| compound | space group | method | average volume per atom [Å³ per atom] | experimental value |
|---|---|---|---|---|
| Rb2FeO4 | Pnma | r²SCAN+U | 18.2 | - |
| Rb₂NaYbF₆ | R3̄ | r2SCAN | 16.9 | - |
| ABW-type LiZnPO₄·H₂O | - | r2SCAN | 10.7 | LiZnPH2O5 (Pca21): volume 10.40 Å³/atom (293 K, diffraction) |
| Sr₂Cu₄GaGe₃ | P4̄m2 | r2SCAN | 18.4 | - |
| Nb₁₁W | Immm | r2SCAN | 17.8 | - |
| MnFe2Rh3 | P4/mmm | r2SCAN | 13.7 | - |
| Li₃CeS₃ | R3̄ | r2SCAN | 20.8 | - |
| Ca8As5S | I-4 | r²SCAN+rVV10 | 24.6 | - |
| Li4NiRhO6 | C2 | r²SCAN+U | 8.4 | - |
| Hf₂Ni₃Au | P4mm | r2SCAN | 15.0 | - |
| CuSnH2F8 | P-1 | r²SCAN+rVV10 | 11.2 | - |
| Ca₃Fe₂Zr₂SiO₁₂ | I4₁/acd | r²SCAN+U | 12.6 | - |
| MgHgSe2 | R3m | r²SCAN+rVV10 | 27.5 | - |
| Ag₆(TeO₆)(O₂) | R3̄ | r2SCAN | 13.9 | - |
| BiAuSnTe₃ | P2₁/m | r²SCAN+rVV10 | 30.8 | - |
| Mg₃PtAu | Fmmm | r2SCAN | 18.5 | - |
| K2Cd(TeO3)2 | R-3m | r2SCAN | 17.9 | - |
| Ca₃GaSi₃ | Imm2 | r2SCAN | 22.9 | - |
| MgZnGa₃ | P2₁/m | r2SCAN | 17.8 | - |
| Ti2MnPt2CuAl2 | P-4m2 | r2SCAN | 14.5 | - |
| CeIn₂ | Imma | r2SCAN | 27.8 | - |
| C₄H₁₂CoO₉ | Cc | r²SCAN+U+rVV10 | 8.3 | - |
| Cs₂PuBr₆ | Fm3̄m | r²SCAN+U | 38.8 | - |
| ScRu₂In | P4/mmm | r2SCAN | 16.3 | - |
| KBe₂F₅ | C2 | r2SCAN | 12.9 | - |
| TaPd8Au2 | C2/m | r2SCAN | 15.5 | - |
| Ag2GaSnTe4 | Fmm2 | r²SCAN+rVV10 | 32.4 | - |
| Na₅TlS₄ | P2₁/m | r2SCAN | 23.5 | - |
| K₂CaCdP₂ | Ibam | r²SCAN+rVV10 | 27.9 | - |
| ZrNbFe₄ | F4̄3m | r2SCAN | 14.3 | - |
| Ca2Co2Ni15 | R-3m | r2SCAN | 12.4 | - |
| C28H37N3O9 | P1 | r²SCAN+rVV10 | 8.2 | - |